| formula | symmetry | case | theory | result | measured |
|---|---|---|---|---|---|
| ilmenite-type MgSiO3 | - | uniaxial strain ε = -2% along [0001] | r²SCAN+rVV10 | calculated smallest valence-to-conduction band gap at the same k-point 7.213 eV | unstrained MgSiO3 (enstatite, Pbca): band gap 8.8 eV (300 K, normal-incidence specular reflectance) |
| monoclinic In7GaNSb7 | No. 8 | - | DFT-PBEsol | average volume per atom 30.6 Å3/atom | - |
| trigonal GaBiO4 | No. 152 | under biaxial strain of +1.5% in the (0001) plane | HSE06@PBE | calculated smallest valence-to-conduction band gap at the same k-point 2.409 eV | - |
| orthorhombic CsGaSeTe | No. 25 | - | DFT-PBE | DOS within ~0.2 eV of EF 0.127 states/eV per atom | - |
| PtNi3Ge2Si2 | Pm | - | DFT-PBE | average volume per atom 13.8 Å3/atom | - |
| monoclinic YGaAlN3 | No. 8 | - | DFT (LDA) | conduction-band effective mass 0.65 mₑ | - |
| GaAl5N6 | R3 | - | DFT-PBEsol | compression modulus 200 GPa | - |
| InGa2As3 | P63mc | on the lattice of InGa2Sb3 | PET-OMat-S+D3(BJ) (machine-learned potential) | compression modulus 18 GPa | - |
| tetragonal InBa2NbO6 | No. 123 | under 4.5 GPa pressure | DFT-r2SCAN | (V − V0)/V0 -2.791 % | - |
| Zr3Nb2C5 | I4/mmm | - | PET-MAD-S 1.6 (machine-learned potential) | elastic constant C44 140.4 GPa; isotropic Poisson ratio (VRH) 0.210; vL (polycrystal) 8.052 km/s; speed of sound (shear waves, polycrystal) 4.876 km/s; elastic Debye temperature θD 695.8 K | - |
| cubic SrRuO3 | No. 221 | constrained to the SrNbO3 lattice | r²SCAN+rVV10 | DOS within ~0.2 eV of EF 0.261 states/eV per atom; spin polarization ratio near the Fermi energy -46.14 %; max. atomic spin moment ms 1.853 Bohr magnetons | unstrained SrRuO3 (perovskite, Pnma): ordered moment 1.4 μB (for Ru, neutron diffraction) |
| Co4GeSi3 | R3 | +1% biaxial strain in the (10-10) plane | DFT-PBEsol | lattice constant c 7.789 angstrom; mass density 7.391 g/cc; nearest-neighbor distance averaged over all atoms 2.315 angstrom; minimum first-shell distance around Si 2.292 angstrom; d_max from Si to its first coordination shell 2.794 angstrom; ε⊥ (normal to the (10-10) plane) -0.751 % | - |
| monoclinic IrPdNi2Si4 | No. 6 | - | r²SCAN+rVV10 | calculated energy gap 0.00 eV | - |
| monoclinic ordered Zr0.5Ti0.5N | No. 12 | - | DFT-PBEsol | average volume per atom 10.6 Å3/atom | - |
| tetragonal CoPtSi4 | No. 123 | - | optB88-vdW | average volume per atom 14.9 Å3/atom | - |
| fcc Mg | - | - | PET-OMat-S (machine-learned potential) | GH 12.10 GPa; polycrystalline Young's modulus (Hill) 31.65 GPa; total-energy difference E − E_R-3m 7.97 meV/atom; isotropic Poisson ratio (VRH) 0.308; vL (polycrystal) 4.972 km/s; speed of sound (shear waves, polycrystal) 2.617 km/s | Mg (A3, P63/mmc): shear modulus 17.3 GPa (298 K); Mg (P63/mmc): Young's modulus 44 GPa (tensile), Poisson's ratio 0.29 (polycrystal, 295 K), longitudinal speed of sound 5.8 km/s; Mg (hcp, P63/mmc): transverse speed of sound 3153 m/s (polycrystal) |